{"compound": "In2Ga2AsSb3", "space_group": "Pmm2", "method": "SG4", "modulus of rigidity (Hill average) [GPa]": 23.56, "VRH Young's modulus [GPa]": 61.10, "Poisson's ratio (Hill)": 0.297, "empirically estimated Vickers hardness [GPa]": 3.557, "isotropic aggregate VP [km s⁻¹]": 3.805, "transverse sound velocity vt of the polycrystalline aggregate [km s⁻¹]": 2.045}
{"compound": "HfTi2NbN4", "space_group": "#25", "method": "PET-OMat-S (machine-learned potential)", "formation enthalpy [eV per atom]": -1.54}
{"compound": "RbCdTlCl6", "space_group": "#149", "system": "on the lattice of CsCdTlCl6", "method": "HSE06", "remark": "without LO-TO splitting", "highest Γ-point phonon frequency [cm⁻¹]": 246}
{"compound": "CaYAgZn", "space_group": "F-43m", "method": "vdW-DF-C09", "remark": "doubtful", "mean Fermi velocity ⟨vF⟩ [10⁵ m/s]": 4.530}
{"compound": "CrB-type NbB", "space_group": "Cmcm", "system": "+3% biaxial strain in the (010) plane", "method": "optB86b-vdW", "density of states within about 0.2 eV of the Fermi energy [states/eV per atom]": 0.235, "mean Fermi velocity ⟨vF⟩ [10⁵ m/s]": 5.453, "E(ε) − E(0) [meV atom⁻¹]": 37.07, "average of the two in-plane principal stresses (tension taken as positive) [GPa]": 16.48}
{"compound": "Ge5SnS5Te", "space_group": "#156", "system": "-2.4% biaxial strain in the (0001) plane", "method": "r2SCAN+rVV10", "remark": "doubtful: it relaxed to a cell whose proportions differ from the given one's by over 8%; without LO-TO splitting", "highest Γ-point phonon frequency [cm⁻¹]": 350}
{"compound": "Sn3SSe5", "space_group": "#146", "method": "HSE06+D3(BJ)", "theoretical energy band gap [eV]": 1.26, "expt.": "Sn3SSe5 (alloy, P-3m1): optical gap 1.41 eV (300 K, piezoreflectance)"}
{"compound": "zinc blende BP", "system": "+2% uniaxial strain along [110]", "method": "HSE06", "volume per atom [A^3/atom]": 11.7, "expt.": "unstrained BP (F-43m): volume 11.68 Å³/atom (diffraction)"}
{"compound": "Ca2Rh", "space_group": "I4/mmm", "method": "HISS", "density of states within about 0.2 eV of the Fermi energy [states/eV per atom]": 0.383, "mean Fermi velocity ⟨vF⟩ [10⁵ m/s]": 8.061}
{"compound": "ilmenite-type ZnSnO3", "space_group": "#148", "system": "+1.2% uniaxial strain along [0001]", "method": "HISS", "remark": "without LO-TO splitting", "highest Γ-point phonon frequency [cm⁻¹]": 677}
{"compound": "chalcopyrite-type ZnSnSb2", "system": "-3% uniaxial strain along [110], other dimensions held", "method": "HSE06", "theoretical energy band gap [eV]": 0.48, "expt.": "unstrained ZnSnSb2 (chalcopyrite, I-42d): band gap 0.4 eV"}
{"compound": "NbSeS", "space_group": "#6", "method": "r2SCAN+D3(BJ)-ATM", "volume per atom [A^3/atom]": 21.2}
{"compound": "Re4S3Se5", "space_group": "P3m1", "method": "rVV10", "incompressibility [GPa]": 46}
{"compound": "Sc4RuIr3", "space_group": "#139", "method": "HSE06", "density of states within about 0.2 eV of the Fermi energy [states/eV per atom]": 0.262}
{"compound": "rock salt LiF", "system": "+1.6% biaxial strain in the (110) plane", "method": "PET-OMat-S (machine-learned potential)", "E(ε) − E(0) [meV atom⁻¹]": 1.893, "average of the two in-plane principal stresses (tension taken as positive) [GPa]": 2.284}
{"compound": "ZnSc2SSe3", "space_group": "#1", "method": "HSE06", "theoretical energy band gap [eV]": 2.82}
{"compound": "cubic perovskite CsTaO3", "method": "PBEsol", "remark": "doubtful", "min. optical phonon freq. at Γ (imag. as negative) [cm⁻¹]": -226.5}
{"compound": "Y6MoO12", "space_group": "#148", "system": "+1.5% shear strain between [11-20] and [1-100]", "method": "r2SCAN", "mean NN distance [Å]": 2.092, "shortest O–neighbor distance in the first coordination shell [Å]": 1.930, "d_max from O to its first coordination shell [Å]": 2.289}
{"compound": "Mg2Al3GaO8", "space_group": "#8", "method": "HSE06", "frequency of the highest optical mode at Γ in the computed cell [cm⁻¹]": 796.1, "formation energy referenced to the Cmcm phases of MgAl2O4 and MgGa2O4 [meV atom⁻¹]": 5.461}
{"compound": "CaAuO2", "space_group": "#12", "method": "PBEsol", "min. optical phonon freq. at Γ (imag. as negative) [cm⁻¹]": 76.14, "one-third of the trace of the high-frequency dielectric tensor": 7.963, "average lattice thermal conductivity at 300 K [W/(m·K)]": 5.823, "average lattice thermal conductivity of the isotopically pure crystal at 300 K [W/(m·K)]": 5.846, "long-wavelength refractive index n∞ averaged over polarisation directions": 2.822}
{"compound": "Rh2CuSn", "space_group": "#139", "method": "r2SCAN", "crystallographic density Dx [g cm⁻³]": 11.06, "mean NN distance [Å]": 2.665, "average distance from Sn to its 8 nearest neighbors [Å]": 2.665}
{"compound": "TiPdCu2", "space_group": "#59", "system": "on the lattice of TiPdAu2", "method": "r2SCAN", "electron-phonon coupling constant λ": 0.540, "electron mean free path (EMFP) at 300 K [nm]": 3.213}
{"compound": "NaTlBa2Br6", "space_group": "#146", "method": "WC", "volume per atom [A^3/atom]": 38.7}
{"compound": "Al2NP", "space_group": "#26", "method": "PET-OMat-S (machine-learned potential)", "incompressibility [GPa]": 120}